r²SCAN run on Th2NAsO (space group P3m1), +1.5% biaxial strain in the (0001) plane, other dimensions held finished: lowest optical-branch frequency at the BZ center (negative for an imaginary mode) = 86.10 1/cm, ε∞ (isotropic average) = 8.533, orientationally averaged refractive index in the long-wavelength limit = 2.921
GGA-PBEsol run on γ-TaNO, -2.4% isotropic strain within the (001) plane finished: lowest optical-branch frequency at the BZ center (negative for an imaginary mode) = 80.85 1/cm, ε∞ (isotropic average) = 7.386, orientationally averaged refractive index in the long-wavelength limit = 2.718
GGA-PBEsol run on Ca5Se4Te (space group I4/m) finished: static dielectric constant κ = 12.6
PET-OMAD-S (machine-learned potential) run on Ta₄ZrNb intermetallic (space group P2/m, No. 10) finished: cell volume per atom = 18.2 A^3/atom
GGA-PBEsol run on YSbO₃ (space group R3m, No. 160) finished: Debye temperature from elastic constants = 286.0 K
HSE run on CsGaC₂S₆ (space group R3̄, No. 148) finished: calculated VBM–CBM gap = 1.46 eV
r²SCAN run on Ga7P4As3 (space group R3m) (remark: doubtful: two programs disagree under PBEsol) finished: c = 67.21 angstrom
HSE run on magnesium silver telluride (MgAg₂Te₂) (space group P3̄m1, No. 164) finished: cell volume per atom = 25.2 A^3/atom
rev-vdW-DF2 run on 2H-WS₂, sheared by +1.12% between the [112̄0] and [0001] axes finished: calculated VBM–CBM gap = 0.97 eV [lab value: unstrained WS2 (2H, P63/mmc): band gap 1.35 eV]
r²SCAN run on ZrS (space group P4/nmm) finished: density of states within about 0.2 eV of the Fermi energy = 0.654 states/eV per atom
PET-OMAD-S (machine-learned potential) run on Ta₃Rh intermetallic (space group Pm3̄n, No. 223) (remark: without LO-TO splitting) finished: highest Γ-point phonon frequency = 247 1/cm
GGA-PBEsol run on Na₂LiInBr₂Cl₄ (space group P1, No. 1) finished: bulk elastic modulus = 14 GPa
GGA-PBEsol run on ordered Mg₀.₂₅Cd₀.₂₅Hg₀.₅Se (space group I4̄2m, No. 121), uniaxial [100] strain of +1.6% finished: cell volume per atom = 28.0 A^3/atom
r²SCAN run on yttrium lutetium aluminum oxide (Y₂LuAlO₆) (space group R3̄, No. 148) finished: static dielectric constant κ = 18.3
GGA-PBEsol run on ordered LiMg₀.₅Zn₀.₅N (space group R3m, No. 160) finished: harmonic mean of the directional hole effective masses = 0.462 m_e, modulus of rigidity (Hill average) = 86.72 GPa, E_VRH = 206.7 GPa, elastic stiffness constant C11 = 223.6 GPa, elastic stiffness constant C12 = 49.43 GPa
HSE run on L12 TiPd3 (space group Pm-3m), -1% biaxial strain in the (001) plane finished: density of states within about 0.2 eV of the Fermi energy = 0.292 states/eV per atom, mean magnitude of the group velocity on the Fermi surface = 3.222 10⁵ m/s, energy relative to the unstrained structure = 2.724 meV atom⁻¹, average in-plane normal stress (+ tensile, − compressive) = -3.065 GPa
r²SCAN+D3(BJ) run on monoclinic InSe finished: cell volume per atom = 26.9 A^3/atom
r²SCAN run on Mg₂CdSc₆In₃ intermetallic (space group C2/m, No. 12), -1.2% isotropic strain within the (100) plane finished: a-axis length = 10.75 angstrom, lattice parameter b = 6.409 angstrom, c = 7.675 angstrom, density = 4.880 g cm⁻³, average nearest-neighbor distance = 3.093 angstrom, distance from cadmium to the closest atom in its first coordination shell = 3.074 angstrom
PET-MAD-S 1.6 (machine-learned potential) run on Sn2Pt2S7Te (space group Cm), +3.6% shear strain between [001] and [010] finished: lowest optical-branch frequency at the BZ center (negative for an imaginary mode) = 70.07 1/cm
PBEsol+SOC run on CeAu₂Cd intermetallic (space group Fm3̄m, No. 225) finished: highest spin magnetic moment among all atomic sites = 0.048 μ_B
r²SCAN run on RhIn₂ intermetallic (space group Cmc2₁, No. 36) (remark: without LO-TO splitting) finished: highest Γ-point phonon frequency = 222 1/cm
MACE-MPA-0 (machine-learned potential) run on tungsten titanium nitride (W₅TiN₆) (space group P6̄m2, No. 187) finished: E_form = -0.48 eV/atom
optB86b-vdW run on rhombohedral BaTiO₃ finished: cell volume per atom = 12.9 A^3/atom [lab value: volume 12.83 Å³/atom (diffraction)]
HSE12 run on lithium titanium carbide (LiTi₂C) (space group R3m, No. 160) finished: density of states within about 0.2 eV of the Fermi energy = 0.654 states/eV per atom, mean magnitude of the group velocity on the Fermi surface = 2.653 10⁵ m/s